Fe$_8$Co$_4$PbGe$_3$ (space group No. 215) | AM05 | net spin moment 1.32 Bohr magnetons per atom
U$_4$ReOsAl$_6$ (space group No. 164), +4.5% uniaxial strain along [0001], other dimensions held | DFT-LDA | net spin moment 0.60 Bohr magnetons per atom
SrLaFeSnO$_6$ (space group No. 7) | HSE06 hybrid DFT (remark: not the ground state) | net spin moment 0.50 Bohr magnetons per atom
CoNi$_4$ (space group No. 71), on the lattice of RuNi4 | r2SCAN meta-GGA | net spin moment 0.96 Bohr magnetons per atom
BaMn$_2$PSb (space group No. 107) | r2SCAN meta-GGA | net spin moment 0.88 Bohr magnetons per atom
MnNiAl2 (space group P4/mmm) | DFT (PBEsol) | net spin moment 0.52 Bohr magnetons per atom [experimental value: Ni0.5Mn0.5Al (alloy, Pm-3m): saturation moment per atom 0.385 μB (4 K, vibrating sample magnetometry)]
NiAgF$_4$ (space group No. 65) | HSE06 hybrid DFT | net spin moment 0.17 Bohr magnetons per atom
Pt3Au3NiSn (space group Amm2) | r2SCAN meta-GGA | net spin moment 0.12 Bohr magnetons per atom
CoPtF6 (space group P-31c) | r²SCAN+rVV10 | net spin moment 0.38 Bohr magnetons per atom
MnHg3Se4 (space group P-43m), spins alternating (111) planes | r2SCAN meta-GGA | net spin moment 0.00 Bohr magnetons per atom
Pb$_2$RuTaO$_6$ (space group No. 123), at 5 GPa | r2SCAN meta-GGA | net spin moment 0.10 Bohr magnetons per atom
MnFe$_3$PtNi$_3$ (space group No. 44), +0.5% biaxial strain in the (001) plane | DFT (PBEsol) | net spin moment 1.55 Bohr magnetons per atom
Mn2CrS6 (space group C2/m) | rev-vdW-DF2 | net spin moment 0.89 Bohr magnetons per atom
MgCd$_2$Ni$_2$O$_5$ (space group No. 8) | r2SCAN meta-GGA | net spin moment 0.20 Bohr magnetons per atom
CrHf$_2$NbN$_4$ (space group No. 12), on the lattice of CrTi2NbN4 | r2SCAN meta-GGA | net spin moment 0.27 Bohr magnetons per atom
MnRu2Li (space group Fm-3m) | DFT (PBEsol) (remark: not the ground state) | net spin moment 0.14 Bohr magnetons per atom
Zr$_2$CoAs$_2$ (space group No. 194) | HSE06 hybrid DFT | net spin moment 0.20 Bohr magnetons per atom
Sc2FeZn4Ge2 (space group I4/mmm), spins alternating (110) planes | r2SCAN meta-GGA | net spin moment 0.00 Bohr magnetons per atom
CdCrSi$_4$O$_{10}$ (space group No. 130), on the lattice of MgCrSi4O10 | DFT (PBEsol) | net spin moment 0.25 Bohr magnetons per atom
Cu$_2$YMnSe$_4$ (space group No. 121) | r2SCAN meta-GGA | net spin moment 0.50 Bohr magnetons per atom
Hf$_4$Cr$_2$IrRh (space group No. 123) | PBEsol+SOC | net spin moment 0.21 Bohr magnetons per atom
D03 Fe$_3$Ga (space group No. 225) | r2SCAN meta-GGA | net spin moment 1.93 Bohr magnetons per atom
AgCo$_4$Ni$_3$ (space group No. 156), -1.5% biaxial strain in the (0001) plane | DFT (PBEsol) | net spin moment 1.03 Bohr magnetons per atom
NbRuCoIr (space group No. 216) | MS-PBEl | net spin moment 0.70 Bohr magnetons per atom
CeZnIn (space group No. 194) | HSEsol (remark: doubtful: the run may have ended in a false, metastable or unconverged electronic or spin state) | net spin moment 0.49 Bohr magnetons per atom
NbVPt6 (space group P4/mmm, No. 123) | DFT (PBEsol) | net spin moment 0.27 Bohr magnetons per atom
PdCoNi$_4$ (space group No. 47) | GAM | net spin moment 0.84 Bohr magnetons per atom
Cr$_4$AlN$_3$ (space group No. 194), on the lattice of Ti4AlN3 | DFT (PBEsol) | net spin moment 1.03 Bohr magnetons per atom
LiTiZr2O6 (space group I4/m), on the lattice of LiTiPb2O6 | r2SCAN meta-GGA | net spin moment 0.10 Bohr magnetons per atom
VCuCd$_2$ (space group No. 123) | r2SCAN meta-GGA | net spin moment 0.00 Bohr magnetons per atom
TiCrIrZn (space group No. 216), -3% uniaxial strain along [001], other dimensions held | optB88-vdW | net spin moment 0.72 Bohr magnetons per atom
Fe$_3$Pt$_{12}$Al (space group No. 123), +1.5% biaxial strain in the (001) plane | DFT (PBEsol) | net spin moment 0.29 Bohr magnetons per atom